crystal  space group  case  functional  remark  result  measured
CSi$_{3}$  P$\bar{4}$m2, #115  -  PET-OMAD-S (machine-learned potential)  -  mean atomic volume 14.6 Å³ per atom  -
rutile WO$_{2}$  P4$_{2}$/mnm, #136  -  LAK  -  mean atomic volume 11.4 Å³ per atom  WO2 (P21/c): volume = 11.09 Å³/atom (diffraction)
rhombohedral CdNiFe4O8  R3m, no. 160  on the lattice of MgNiFe4O8  r2SCAN meta-GGA  -  average nearest-neighbor distance 1.948 Å; ⟨d$_{NN}$⟩ (Cd site, 4-fold coordination) 2.065 Å  -
AuScSe2  P3m1  -  SevenNet-0 (machine-learned potential)  doubtful: it relaxed to a cell whose proportions differ from the given one's by over 8%  frequency of the lowest Γ-point optical mode (negative values denote imaginary frequencies) 45.35 cm-1  -
Sb$_{4}$S$_{3}$Se$_{3}$  Pm, #6  uniaxially strained by +1% along [010]  PET-MAD-S 1.6+D3(BJ) (machine-learned potential)  -  mean atomic volume 26.2 Å³ per atom  -
aluminum hydride (AlH$_{3}$)  Pnnm, #58  -  SevenNet-0 (machine-learned potential)  -  mean atomic volume 9.8 Å³ per atom  volume = 9.52 Å³/atom (293 K, diffraction)
ZrNi$_{3}$GeSi$_{3}$  Pm, #6  -  MACE-MPA-0 (machine-learned potential)  -  bulk modulus 139 GPa  -
intermetallic Li$_{2}$IrGa  F$\bar{4}$3m, #216  -  GGA-PBEsol  -  density of electronic states g(E) within roughly 0.2 eV on either side of the Fermi level 0.290 states/eV per atom; average band velocity magnitude at E$_{F}$ 8.299 10⁵ m/s  -
scandium bismuth aluminum oxide (ScBi$_{2}$AlO$_{6}$)  R3, #146  -  MACE-MPA-0 (machine-learned potential)  doubtful: it relaxed to a cell whose proportions differ from the given one's by over 8%  frequency of the lowest Γ-point optical mode (negative values denote imaginary frequencies) 91.35 cm-1  -
copper indium gallium sulfide (Cu$_{2}$InGaS$_{4}$)  I$\bar{4}$, #82  -  PBEsol0  -  computed band gap E$_{g}$ 2.12 eV  -
ZrSiC$_{2}$  P3m1, #156  -  GGA-PBE  -  Hill shear modulus 32.16 GPa; modulus of elasticity (Hill average) 90.38 GPa; c$_{11}$ 270.1 GPa; c$_{12}$ 90.74 GPa; c$_{13}$ 97.19 GPa  -
magnesium zinc oxide (MgZn$_{3}$O$_{4}$)  R3m, #160  uniaxially strained by +2% along [1$\bar{1}$00]  GGA-PBEsol  -  cell parameter a 3.270 Å; unit-cell parameter c 31.36 Å; density ρ 4.957 g/cm³; average nearest-neighbor distance 1.974 Å; shortest bond length from Mg to its first coordination sphere 1.967 Å; maximum first-shell Mg–neighbour separation r$_{max}$ 1.979 Å  -
calcium iron nitride (Ca$_{3}$FeN$_{3}$)  P6$_{3}$/m, #176  -  GGA-PBEsol  -  density ρ 3.358 g/cm³; average nearest-neighbor distance 2.045 Å; cell parameter a 7.107 Å; unit-cell parameter c 4.931 Å; ⟨d$_{NN}$⟩ (Ca site, 6-fold coordination) 2.566 Å  -
GaAlPAs  Pmm2, #25  (001)-plane biaxial strain: +1%, cell clamped out of plane  DFT-LDA  -  E(ε) − E(0) 2.376 meV/atom; half-trace of the in-plane stress tensor (compression negative) 1.740 GPa  -
magnesium cadmium zinc oxide (MgCd$_{3}$Zn$_{4}$O$_{8}$)  P3m1, #156  (0001)-plane biaxial strain: +2%, cell clamped out of plane  GGA-PBEsol  -  average nearest-neighbor distance 2.027 Å; shortest bond length from Zn to its first coordination sphere 1.976 Å; maximum first-shell Zn–neighbour separation r$_{max}$ 2.072 Å  -
zinc niobium selenide (ZnNb$_{2}$Se$_{6}$)  P4$_{2}$/mnm, #136  P = 8 GPa  GGA-PBE  -  density of electronic states g(E) within roughly 0.4 eV on either side of the Fermi level 0.467 states/eV per atom  -
Pt3PdGeSi3  Pm  -0.5% biaxial strain in the (010) plane  PET-MAD-S 1.6 (machine-learned potential)  -  E(ε) − E(0) 0.452 meV/atom; half-trace of the in-plane stress tensor (compression negative) -0.880 GPa  -
V$_{2}$CP  P4/mmm, #123  -  TPSS  -  density of electronic states g(E) within roughly 0.2 eV on either side of the Fermi level 0.785 states/eV per atom; average band velocity magnitude at E$_{F}$ 4.071 10⁵ m/s  -
lead zirconium oxide (PbZrO$_{3}$)  P4mm, #99  -  r2SCAN meta-GGA  doubtful  computed direct band gap 3.063 eV  -
CsCl-type RhMg  Pm$\bar{3}$m, #221  -  GGA-PBE  -  average band velocity magnitude at E$_{F}$ 5.790 10⁵ m/s; directionally averaged bare plasma frequency 6.770 eV; bulk resistivity × MFP, directional mean 7.951 10⁻¹⁶ Ω m²  -
chromium sulfide (CrS$_{2}$)  P$\bar{3}$m1, #164  -  HSE06 hybrid DFT  -  highest spin moment of any atom 2.703 μB  -
B3 AlP  -  ε$_{biax}$ = +1.2% in the (110) plane  GFN1-xTB (tight binding)  -  frequency of the lowest Γ-point optical mode (negative values denote imaginary frequencies) 352.4 cm-1  -
Ga$_{4}$PSb$_{3}$  Pmm2, #25  -  PET-MAD-S 1.6 (machine-learned potential)  -  mean atomic volume 26.5 Å³ per atom  -
CoNi3  R-3m  +1.5% biaxial strain in the (0001) plane  r2SCAN meta-GGA  -  density of electronic states g(E) within roughly 0.2 eV on either side of the Fermi level 1.112 states/eV per atom; average band velocity magnitude at E$_{F}$ 3.294 10⁵ m/s; spin polarisation near the Fermi level -75.09 %; highest spin moment of any atom 1.910 μB  unstrained CoNi3 (alloy, Fm-3m): ordered moment = 1.9 μB (for Co, neutron diffuse scattering)
Pb6S3SeTe2  C2/m  -1% biaxial strain in the (100) plane  GGA-PBE  -  electron effective mass 0.14 m_0  -
hexagonal close-packed Mg  -  -  r2SCAN meta-GGA  -  density of electronic states g(E) within roughly 0.2 eV on either side of the Fermi level 0.334 states/eV per atom; average band velocity magnitude at E$_{F}$ 10.12 10⁵ m/s  -
In$_{2}$Ga$_{2}$PSb$_{3}$  Amm2, #38  -  HSE03  doubtful: the step to a band edge, which was taken from another method's bands, may not hold here  computed band gap E$_{g}$ 0.00 eV  -
P  -  two-dimensional (2D) nanosheet, +0.8% in-plane biaxial strain  GGA-PBE  -  ionization potential (IP) 5.06 eV  -
GeSiO$_{4}$  Cmmm, #65  -  HSE03  -  computed band gap E$_{g}$ 4.82 eV  -
hafnium zirconium silicide (HfZr$_{3}$Si$_{4}$)  Pm, #6  strained +2.4% in shear between [100] and [010]  GGA-PBEsol  -  average nearest-neighbor distance 2.563 Å; shortest bond length from Zr to its first coordination sphere 2.698 Å; maximum first-shell Zr–neighbour separation r$_{max}$ 2.900 Å  -
tantalum niobium oxide (TaNbO$_{5}$)  Pmm2, #25  ε = -3% along [001], all other strain components zero  GGA-PBE  -  average nearest-neighbor distance 1.906 Å; shortest bond length from Ta to its first coordination sphere 1.902 Å; maximum first-shell Ta–neighbour separation r$_{max}$ 2.222 Å  -
GeSi3O8  P3  -  RPBE  -  directionally averaged hole effective mass (harmonic mean) 1.886 m_0  -